{"formula": "bismuth oxytelluride (Bi2O2Te)", "sg": "I4/mmm", "case": "(110) biaxial strain, ε∥ = +1.6%, ε⊥ = 0", "xc": "MACE-MPA-0 (machine-learned potential)", "remark": "without LO-TO splitting", "highest phonon wavenumber at q = 0 (without LO–TO splitting) [cm-1]": 395}
{"formula": "tetragonal PbTiO3", "sg": "P4mm", "case": "+2% biaxial strain in the (110) plane", "xc": "DFT-PBEsol", "remark": "without LO-TO splitting", "highest phonon wavenumber at q = 0 (without LO–TO splitting) [cm-1]": 702, "measured": "unstrained PbTiO3 (tetragonal perovskite, P4mm): highest zone-centre phonon = 626.8 cm⁻¹ (ceramic, 300 K, unpolarised Raman)"}
{"formula": "Mg4PdIn", "sg": "I422", "xc": "PET-OMat-S (machine-learned potential)", "remark": "without LO-TO splitting", "highest phonon wavenumber at q = 0 (without LO–TO splitting) [cm-1]": 256}
{"formula": "Ga2AlPAs2", "sg": "I-4m2", "xc": "BEEF-vdW", "remark": "without LO-TO splitting", "highest phonon wavenumber at q = 0 (without LO–TO splitting) [cm-1]": 376}
{"formula": "CdHg3Te4", "sg": "I-42m", "xc": "BEEF-vdW", "remark": "without LO-TO splitting", "highest phonon wavenumber at q = 0 (without LO–TO splitting) [cm-1]": 133}
{"formula": "C49 titanium disilicide", "sg": "Cmcm", "case": "(100) biaxial strain, ε = -1%", "xc": "SevenNet-0 (machine-learned potential)", "remark": "without LO-TO splitting", "highest phonon wavenumber at q = 0 (without LO–TO splitting) [cm-1]": 348}
{"formula": "BaSrMgAs2", "sg": "Cmc21", "xc": "DFT-PBEsol", "remark": "without LO-TO splitting", "highest phonon wavenumber at q = 0 (without LO–TO splitting) [cm-1]": 271}
{"formula": "Li2TaBiO6", "sg": "R3", "case": "(0001) biaxial strain, ε∥ = +1.5%, ε⊥ = 0", "xc": "DFT-r2SCAN", "remark": "without LO-TO splitting", "highest phonon wavenumber at q = 0 (without LO–TO splitting) [cm-1]": 776}
{"formula": "cesium bromodichloride (CsBrCl2)", "sg": "R-3m", "xc": "PET-MAD-S 1.6 (machine-learned potential)", "remark": "without LO-TO splitting", "highest phonon wavenumber at q = 0 (without LO–TO splitting) [cm-1]": 262}
{"formula": "Pd6CuAu2Zn3", "sg": "Cmmm", "case": "at p = 5 GPa", "xc": "DFT-PBEsol", "remark": "without LO-TO splitting", "highest phonon wavenumber at q = 0 (without LO–TO splitting) [cm-1]": 239}
{"formula": "In2GaAlP3Bi", "sg": "Cm", "xc": "DFT (LDA)", "remark": "without LO-TO splitting", "highest phonon wavenumber at q = 0 (without LO–TO splitting) [cm-1]": 385}
{"formula": "aluminium monosulfide (AlS)", "sg": "P6_3/mmc", "case": "at p = 3 GPa", "xc": "rVV10", "remark": "without LO-TO splitting", "highest phonon wavenumber at q = 0 (without LO–TO splitting) [cm-1]": 500}